Task: estimate the DD-RSH-CAM result for K₃Ta₂NbO₉ (space group Cmmm).
Answer: calculated largest Eg near the Fermi energy 4.100 eV and calculated ε(lowest unoccupied) − ε(highest occupied) 4.100 eV

Q: What does MS-PBEl give for Mg₂PbMnO₆ (space group R3)?
A: The calculated largest Eg near the Fermi energy is 1.604 eV and the calculated ε(lowest unoccupied) − ε(highest occupied) is 1.604 eV.

Task: estimate the DFT-HSE06 result for Sn substituting for Ga (Sn_Ga) in CaGaAlS₄ (space group C2/c) (1 in 6).
Answer: calculated largest Eg near the Fermi energy 1.010 eV, calculated ε(lowest unoccupied) − ε(highest occupied) 0.849 eV, net μ_spin per cell 1 Bohr magnetons and maximum atom-resolved spin moment 0.208 Bohr magnetons

Task: estimate the SOGGA result for In substituting for Cd (In_Cd) (site 1 of 2) in Mg₂BeCdS₄ (space group R3m) (1 in 6) (remark: doubtful: the moment doesn't fit the electron count, so bands are partly filled on this k-mesh).
Answer: calculated largest Eg near the Fermi energy 1.308 eV and calculated ε(lowest unoccupied) − ε(highest occupied) 0.000 eV

Task: estimate the DD-r2SCANH result for In3GaAl2P6 (space group Pm).
Answer: calculated largest Eg near the Fermi energy 2.290 eV and calculated ε(lowest unoccupied) − ε(highest occupied) 2.290 eV

Task: estimate the r2SCAN+rVV10+SOC result for Ag substituting for Cu (Ag_Cu) in BaCuSi₂P₃ (space group P2₁/m) (1 in 6).
Answer: calculated largest Eg near the Fermi energy 0.851 eV and calculated ε(lowest unoccupied) − ε(highest occupied) 0.851 eV

Q: What does rVV10 give for Bi substituting for La (Bi_La) in La₂SnI₂ (space group R3̄m) (1 in 14)?
A: The calculated largest Eg near the Fermi energy is 0.306 eV and the calculated ε(lowest unoccupied) − ε(highest occupied) is 0.306 eV.

Task: estimate the DFT-HSE06 result for Ca substituting for Mg (Ca_Mg) in MgGa₂Se₂Te₂ (space group P1) (1 in 5).
Answer: calculated largest Eg near the Fermi energy 2.455 eV and calculated ε(lowest unoccupied) − ε(highest occupied) 2.455 eV

Q: What does DFT (LDA) give for Te substituting for P (Te_P) (site 1 of 2) in Al₃PAs₂ (space group Pm) (1 in 8)?
A: The calculated largest Eg near the Fermi energy is 1.367 eV and the calculated ε(lowest unoccupied) − ε(highest occupied) is 0.000 eV.

Task: estimate the DFT-r2SCAN result for Pt substituting for Sn (Pt_Sn) in 4H-tin disulfide (space group P6₃mc) (1 in 8).
Answer: calculated largest Eg near the Fermi energy 1.565 eV and calculated ε(lowest unoccupied) − ε(highest occupied) 1.565 eV
As measured, undoped SnS2 (4-layer polytype, P63mc) has a band gap of 2.22 eV (optical absorption).

Q: What does r2SCAN+D3(BJ) give for a neutral Br antisite on the Li site (Br_Li) in Li₂PdBr₆ (space group P3̄1m) (27-atom cell)?
A: The calculated largest Eg near the Fermi energy is 0.577 eV and the calculated ε(lowest unoccupied) − ε(highest occupied) is 0.000 eV.

Q: What does DFT-HSE06 give for Nb substituting for Ta (Nb_Ta) in ScGe₂TaO₈ (space group I4̄) (1 in 4)?
A: The calculated largest Eg near the Fermi energy is 4.662 eV and the calculated ε(lowest unoccupied) − ε(highest occupied) is 4.662 eV.

Q: What does DFT-PBEsol give for Br substituting for I (Br_I) in a sheet of La₂GeI₂ (1 in 14)?
A: The calculated largest Eg near the Fermi energy is 0.317 eV and the calculated ε(lowest unoccupied) − ε(highest occupied) is 0.317 eV.

Task: estimate the r2SCAN+D3(BJ) result for Sc2Te3 (space group P-1).
Answer: calculated largest Eg near the Fermi energy 0.570 eV and calculated ε(lowest unoccupied) − ε(highest occupied) 0.570 eV

Task: estimate the r2SCAN0 result for Ti substituting for Ag (Ti_Ag) in chalcopyrite silver indium telluride (1 in 8) (remark: doubtful: the moment doesn't fit the electron count, so bands are partly filled on this k-mesh).
Answer: calculated largest Eg near the Fermi energy 1.428 eV, calculated ε(lowest unoccupied) − ε(highest occupied) 0.000 eV, net μ_spin per cell 2.25 Bohr magnetons and maximum atom-resolved spin moment 1.699 Bohr magnetons
Measurements on undoped AgInTe2 (I-42d) find a band gap of 1.0 eV (approximate).

Task: estimate the HSE12 result for K2NiF4-type dicalcium silicate.
Answer: calculated largest Eg near the Fermi energy 6.682 eV and calculated ε(lowest unoccupied) − ε(highest occupied) 6.682 eV

Task: estimate the r2SCAN+rVV10 result for Pb substituting for Sb (Pb_Sb) (7-fold site) in RbSb (space group P2₁2₁2₁) (1 in 16).
Answer: calculated largest Eg near the Fermi energy 0.333 eV and calculated ε(lowest unoccupied) − ε(highest occupied) 0.333 eV
Experiment gives undoped RbSb (P212121) a band gap of 0.88 eV.

Task: estimate the HISS result for a neutral Bi antisite on the In site (Bi_In) (site 2 of 2) in a sheet of Bi₂In₃SbTe₉ (30-atom cell).
Answer: calculated largest Eg near the Fermi energy 0.979 eV and calculated ε(lowest unoccupied) − ε(highest occupied) 0.979 eV

Task: estimate the GW (G₀W₀@PBEsol) result for a neutral As antisite on the In site (As_In) (next to 4 P) in In₄GaP₄As (space group I4̄m2) (30-atom cell).
Answer: calculated largest Eg near the Fermi energy 0.524 eV and calculated ε(lowest unoccupied) − ε(highest occupied) 0.524 eV

Task: estimate the DFT-HSE06 result for Pd substituting for Si (Pd_Si) in magnesium orthosilicate (Mg₂SiO₄) (space group Fd3̄m) (1 in 8) (remark: doubtful: the run may have ended in a false, metastable or unconverged electronic or spin state).
Answer: calculated largest Eg near the Fermi energy 3.649 eV, calculated ε(lowest unoccupied) − ε(highest occupied) 1.312 eV, net μ_spin per cell 2 Bohr magnetons and maximum atom-resolved spin moment 1.037 Bohr magnetons
In the lab, undoped Mg2SiO4 (forsterite, Pnma) shows a band gap of 7.8 eV.

Q: What does DFT-HSE06 give for Cd substituting for In (site 1 of 5) in In5Ga2P6As (space group Cm) (10% Cd)?
A: The calculated largest Eg near the Fermi energy is 1.370 eV and the calculated ε(lowest unoccupied) − ε(highest occupied) is 0.000 eV.

Q: What does DFT-HSE06 give for TlCuMnSe₂ (space group I4̄m2) (remark: not the ground state)?
A: The calculated largest Eg near the Fermi energy is 1.333 eV, the calculated ε(lowest unoccupied) − ε(highest occupied) is 1.333 eV and the maximum atom-resolved spin moment is 4.406 Bohr magnetons.

Task: estimate the MVS result for Se substituting for Cl (Se_Cl) in LiBaInCl₆ (space group P312) (16.7% Se) (remark: doubtful).
Answer: calculated largest Eg near the Fermi energy 1.748 eV

Task: estimate the DFT-HSE06 result for Si substituting for Ge (Si_Ge) in stannite-type copper zinc germanium sulfide (1 in 5).
Answer: calculated largest Eg near the Fermi energy 1.826 eV and calculated ε(lowest unoccupied) − ε(highest occupied) 1.826 eV
Measurements on undoped Cu2ZnGeS4 (stannite, I-42m) find a band gap of 2.25 eV (300 K, direct).

Q: What does WC give for a neutral native B interstitial (Bᵢ) in RbMgBO₃ (space group P2₁3) (24-atom cell)?
A: The calculated largest Eg near the Fermi energy is 3.298 eV and the calculated ε(lowest unoccupied) − ε(highest occupied) is 0.692 eV.

Q: What does DFT-HSE06 give for In substituting for Hg (next to 3 Se and 1 Te) in HgZnSeTe (space group R3m) (1 in 8)?
A: The calculated largest Eg near the Fermi energy is 0.406 eV and the calculated ε(lowest unoccupied) − ε(highest occupied) is 0.000 eV.

Q: What does N12-SX give for Br substituting for Cl (Br_Cl) (18-fold site) in Ba₇F₁₂Cl₂ (space group P6̄) (1 in 4)?
A: The calculated largest Eg near the Fermi energy is 7.361 eV and the calculated ε(lowest unoccupied) − ε(highest occupied) is 7.361 eV.

Task: estimate the r2SCAN+rVV10 result for a neutral Ba antisite on the Zn site (Ba_Zn) in BaZnCr₂O₈ (space group R3̄) (48-atom cell).
Answer: calculated largest Eg near the Fermi energy 2.994 eV and calculated ε(lowest unoccupied) − ε(highest occupied) 2.994 eV

Task: estimate the DFT-HSE06 result for Ti substituting for vanadium (Ti_V) in Sr₂VN₃ (space group C2/c) (1 in 4).
Answer: calculated largest Eg near the Fermi energy 2.017 eV, calculated ε(lowest unoccupied) − ε(highest occupied) 0.000 eV, net μ_spin per cell 1 Bohr magnetons and maximum atom-resolved spin moment 0.187 Bohr magnetons

Q: What does DD-r2SCANH give for Se substituting for Br (Se_Br) in TlBr₂I (space group C2/m) (1 in 16) (remark: doubtful)?
A: The calculated largest Eg near the Fermi energy is 1.321 eV and the calculated ε(lowest unoccupied) − ε(highest occupied) is 1.321 eV.

Task: estimate the r2SCAN+D3(BJ)-ATM result for a neutral S vacancy (site 1 of 6) in CdZn7S6Se2 (space group P1) (32-atom cell).
Answer: calculated largest Eg near the Fermi energy 1.990 eV and calculated ε(lowest unoccupied) − ε(highest occupied) 1.990 eV

Task: estimate the TASK result for Cs₂Al₂P₂S (space group C2/m).
Answer: calculated largest Eg near the Fermi energy 3.014 eV and calculated ε(lowest unoccupied) − ε(highest occupied) 3.014 eV